compound & space group & case & method & remark & volume [Å³ per atom] & expt. \\
\hline
ScCu$_2$GaO$_4$ & P$\bar{3}$m1 & - & r2SCAN & - & 11.8 & - \\
L10 NiFe & - & uniaxial strain ∥ [001]: +1% & MACE-MPA-0 (machine-learned potential) & - & 11.4 & unstrained NiFe (P4/mmm): volume = 11.49 Å³/atom (diffraction) \\
SrHfO$_3$ & P4/mbm & - & CHGNet 0.3.0+D3(BJ) (machine-learned potential) & - & 13.7 & - \\
SiCO4 & P2 & - & SevenNet-0 (machine-learned potential) & - & 9.9 & - \\
GeSi$_2$C$_2$ & R3m & - & rev-vdW-DF2 & - & 13.0 & - \\
Sr$_2$HfTiO$_6$ & P4/mmm & -0.8% biaxial strain parallel to (001) & PET-MAD-S 1.6 (machine-learned potential) & - & 12.8 & - \\
TaNiSi$_4$ & R$\bar{3}$m & - & PBE & - & 15.0 & - \\
C2SiN4 & Imma & - & PBEsol & - & 7.0 & - \\
LaPd$_2$P$_2$ & I4/mmm & - & r2SCAN & - & 17.6 & - \\
In$_5$Sb$_4$Bi & R3m & uniaxial strain ∥ [0001]: +0.75% & PET-OMAD-S+D3(BJ) (machine-learned potential) & - & 34.1 & - \\
TiWC & P3m1 & - & SevenNet-0 (machine-learned potential) & - & 13.0 & - \\
SiO2 & C2221 & - & r2SCAN & - & 14.9 & volume = 15.08 Å³/atom (diffraction) \\
ZrWTi$_2$C$_4$ & R$\bar{3}$m & -3% biaxial strain parallel to (0001) & MACE-MPA-0 (machine-learned potential) & - & 10.6 & - \\
GeSi$_4$ & R3m & -1% biaxial strain parallel to (10$\bar{1}$0) & PET-OMAD-S (machine-learned potential) & - & 20.2 & - \\
SnSi$_3$CGe$_3$ & Cm & +1% biaxial strain parallel to (100) & PBEsol & - & 20.0 & - \\
WMoSe4 & Pm & - & LDA & - & 20.2 & - \\
W$_4$S$_3$Se$_5$ & P3m1 & ordered, space group P3m1, 15% unlike pairs & GFN1-xTB (tight binding) & - & 18.1 & - \\
AuC$_6$ & P6/mmm & - & optB88-vdW & doubtful: it relaxed to a cell whose proportions differ from the given one's by over 8% & 13.6 & - \\
Hf2TiCN2 & Imm2 & +0.75% biaxial strain in the (001) plane & r2SCAN & - & 11.3 & - \\
Mn & Fm-3m & - & r2SCAN & - & 10.5 & Mn (I-43m): volume = 12.20 Å³/atom (diffraction) \\
W$_2$MoO$_9$ & P$\bar{3}$m1 & uniaxial strain ∥ [0001]: -1.5% & SevenNet-l3i5 (machine-learned potential) & - & 14.3 & - \\
Zn$_2$SSe & P$\bar{4}$m2 & - & r²SCAN+D3(BJ) & - & 20.8 & - \\
Fe$_2$Co$_3$Ni & Cm & +2.25% biaxial strain parallel to (100) & EAM (force field) & - & 11.5 & - \\
AuAg$_2$CuIn$_{12}$ & Pmm2 & - & PBEsol & - & 23.8 & - \\
Mg3Zn3In4N8 & C2 & - & PET-OMat-S (machine-learned potential) & - & 14.2 & - \\
Au$_5$Ag & P2/m & +2.4% biaxial strain parallel to (001) & PET-OMAD-S (machine-learned potential) & - & 17.2 & - \\
YInH$_6$O$_6$ & P$\bar{6}$ & - & PBE & - & 9.1 & - \\
SnPt2S6 & P-3m1 & +1% biaxial strain in the (0001) plane & PBE+D3(BJ) & - & 19.2 & - \\
cubic Mg$_2$Sn & - & - & PET-OMAD-S (machine-learned potential) & - & 25.5 & volume = 25.73 Å³/atom (diffraction) \\
MnCoPt & I4mm & - & PBEsol & - & 12.6 & - \\
In2B2AlP5 & Cm & - & SevenNet-l3i5 (machine-learned potential) & - & 17.4 & - \\
In2GaSb3 & I-4m2 & - & MACE-MPA-0 (machine-learned potential) & - & 33.9 & - \\